Simulation summary

Formula & Symmetry & Case & Method & Volume [Å³ per atom] & experimental value \\
\hline
Cs2PtAuO6 & Fm-3m & at 15 GPa & DFT-PBE & 13.5 & - \\
Cd$_3$BiNAs$_2$ & P$\bar{6}$m2 & at 4.5 GPa & DFT-r2SCAN & 24.8 & - \\
bcc W & - & - & DFT-PBE & 16.1 & volume = 15.85 Å³/atom (298 K, diffraction) \\
CuVOF$_4$ & P2$_1$/c & - & PBE+U & 12.5 & - \\